Calculated properties

rhombohedral AgPSeTe (space group R3m) / DFT-PBEsol / volume per atom 26.8 Å³ per atom
trigonal magnesium hexafluorogermanate (space group P-31c) / SCAN (remark: doubtful: it includes the strain energy of another functional's geometry) / E_form -3.13 eV atom⁻¹
trigonal Hg3S4Te2Zn3 (space group P3m1) / DFT-r2SCAN / volume per atom 25.6 Å³ per atom
hexagonal zirconium oxide (Zr3O) (space group P6322), (0001) plane strained biaxially by -1% / DFT-r2SCAN / strain perpendicular to the (0001) plane 0.773 %
triclinic Al2Se2Te (space group P1), in the unit cell of Ga2TeSe2 / AM05 (remark: doubtful) / harmonic mean of the directional hole effective masses 0.584 m_e
wurtzite indium monoantimonide, P = 1 GPa / DFT (LDA) (remark: doubtful: it includes the strain energy of another functional's geometry) / enthalpy referenced to the rock salt (B1) polymorph -37.09 meV per atom
perfluoromethane phase II, P = 1 GPa / rVV10 / volume per atom 11.6 Å³ per atom [measured: CF4 (C2/c) at ambient pressure: volume = 13.28 Å³/atom (diffraction)]
triclinic Ta-Co-Ir-Al compound TaCoIrAl5 (space group P1) / r²SCAN+rVV10 / computed bandgap 0.00 eV
NbMoAgAl5 (space group Pmm2) / PBEsol+DMFT / largest long-lived d-shell local moment in the paramagnetic state 0.140 μ_B / maximum short-time (τ = 0) d-shell moment 1.729 μ_B / mass enhancement m*/m 1.105
monoclinic americium(II) bromide (space group P21/c) / EV93 (remark: doubtful) / harmonic mean of the directional hole effective masses 3.244 m_e
tetragonal hafnium vanadium nitride (HfV2N) (space group P4/nmm) / DFT-PBEsol / softest optical mode frequency at q = 0 (negative if unstable) 88.79 1/cm
trigonal C4SiTaTi2 (space group P3m1), (10-10) plane strained biaxially by -4.5% / HISS / volume per atom 11.8 Å³ per atom
orthorhombic Al2AsInP2 (space group Imm2) / PBE0 / computed bandgap 2.66 eV
tetragonal Ta-Ti-W-Ru compound Ta2Ti2WRu3 (space group P4mm) / DFT-r2SCAN / a-axis length 3.135 Å / c-axis length 12.57 Å / mass per unit volume 12.70 g/cm^3 / mean nearest-neighbour (NN) spacing 2.692 Å
cubic beryllium cadmium sulfide (Be3CdS4) (space group P-43m) / DFT-PBEsol / volume per atom 16.6 Å³ per atom
tetragonal calcium zinc bismuth antimonide (CaZnBiSb) (space group I4/mmm), (100) plane strained biaxially by +0.5% / DFT-PBEsol / volume per atom 25.6 Å³ per atom
monoclinic ordered Mg0.5Cd0.25Zn0.25Se (space group Cm) / vdW-DF-cx / E_form -0.94 eV atom⁻¹
SnCd3Se4 (space group I4/mmm), -3% biaxial strain in the (001) plane / LDA (VWN) / average DOS within approximately ±0.2 eV of the Fermi level 0.191 states/eV per atom
tetragonal Ni-Ag-Cu compound Ni2AgCu2 (space group I4mm) / EAM (force field) / C44 57.24 GPa / Hill-averaged Poisson ratio 0.355 / polycrystalline P-wave velocity 4.247 km s⁻¹ / polycrystalline shear wave velocity 2.016 km s⁻¹ / Debye temperature from elastic constants 288.4 K
monoclinic Fe-Pd-Ni compound FePd2Ni (space group P2/m), P = 12 GPa / DFT (LDA) / average DOS within approximately ±0.2 eV of the Fermi level 0.990 states/eV per atom / average vF 2.989 10⁵ m/s / spin polarisation of the electronic states near the Fermi level -67.36 % / max. atomic spin moment ms 2.892 μ_B
orthorhombic AsHf2KO6 (space group Amm2), P = 6 GPa / WC / harmonic mean of the directional hole effective masses 1.786 m_e
monoclinic CuLuSSe (space group C2/m) / PET-OMat-S+D3(BJ) (machine-learned potential) / volume per atom 20.2 Å³ per atom
monoclinic Au-Sn compound Au6Sn5 (space group C2/c) / AM05 / computed bandgap 0.00 eV
monoclinic lutetium indium chloride (LuInCl6) (space group C2/c) / HSEsol / computed bandgap 5.17 eV